Calculated properties

Crystal & Space group & Case & Functional & Remark & Volume [Å³/atom] & experimental value \\
\hline
AlGa$_3$P$_2$As$_2$ & Cm, #8 & - & GFN1-xTB (tight binding) & - & 22.7 & - \\
Hf2V3Mo2 & R-3m & - & HSE06 & doubtful: this method may have relaxed the cell to another structure than the given one & 16.3 & - \\
ScCu$_3$O$_6$ & Cmmm, #65 & - & r2SCAN & - & 10.2 & - \\
NiGe & P6$_3$/mmc, #194 & - & r2SCAN & - & 13.7 & NiGe (Pnma): volume 13.40 Å³/atom (diffraction) \\
EuI$_2$ & Pnma, #62 & - & CHGNet 0.3.0 (machine-learned potential) & - & 43.6 & volume 41.82 Å³/atom (293 K, diffraction) \\
AlGa & R-3m, #166 & ε$_{biax}$ = -0.5% in the (0001) plane & AM05 & doubtful: the k-mesh, or the interpolation on it, may be too coarse & 16.5 & - \\
Ba$_2$N$_6$IBr & Pm, #6 & - & PBEsol & - & 21.0 & - \\
NbP & Pnma, #62 & - & r2SCAN & - & 15.2 & - \\
C$_6$H$_{10}$BrNPbS$_2$ & P-1, #2 & - & r²SCAN+D3(BJ) & - & 11.8 & - \\
MgCd3SeTe3 & P3m1 & -3.6% biaxial strain in the (0001) plane & SCAN & - & 31.5 & - \\
Zr$_8$Co$_2$N & C2/m, #12 & +2.4% [010] uniaxial strain & PBEsol & - & 18.4 & - \\
ScCr2Ge2 & I4/mmm & -0.5% biaxial strain in the (001) plane & HSEsol & - & 16.7 & - \\
Zr4RhCu & Cmmm & - & r2SCAN & - & 19.3 & - \\
MnRh$_2$Cd$_4$ & P4/mmm, #123 & - & MACE-MPA-0 (machine-learned potential) & - & 19.2 & - \\
MoSn$_4$ & I-42m, #121 & - & PBEsol & - & 23.5 & - \\
Y$_3$Ni$_3$Sn & Cmcm, #63 & - & PBEsol & - & 19.4 & - \\
MoCr$_7$ & I4/mmm, #139 & at 6 gigapascals & r2SCAN & - & 11.7 & - \\
β-ZrSi & Cmcm & -2% uniaxial strain along [001] & PBEsol & - & 17.1 & unstrained ZrSi (Cmcm): volume 17.49 Å³/atom (diffraction) \\
Cd5HgSTe5 & Pmm2 & - & r2SCAN & - & 33.5 & - \\
InCu$_2$Sb & P2$_1$/m, #11 & - & PBEsol & - & 17.7 & - \\
MgTlO6Br & P-31c & - & r2SCAN & - & 11.5 & - \\
beta-MoGe$_2$ & - & +1.5% [100] uniaxial strain & PET-OMat-S (machine-learned potential) & - & 15.5 & unstrained MoGe2 (Pnma): volume 15.65 Å³/atom (diffraction) \\
ferroelectric perovskite CdTiO$_3$ & Pna2$_1$, #33 & - & r²SCAN+rVV10 & - & 11.0 & volume 11.03 Å³/atom (diffraction) \\
Hf$_2$Cu$_2$GeSiAs$_2$ & P-4m2, #115 & - & mBEEF & - & 15.7 & - \\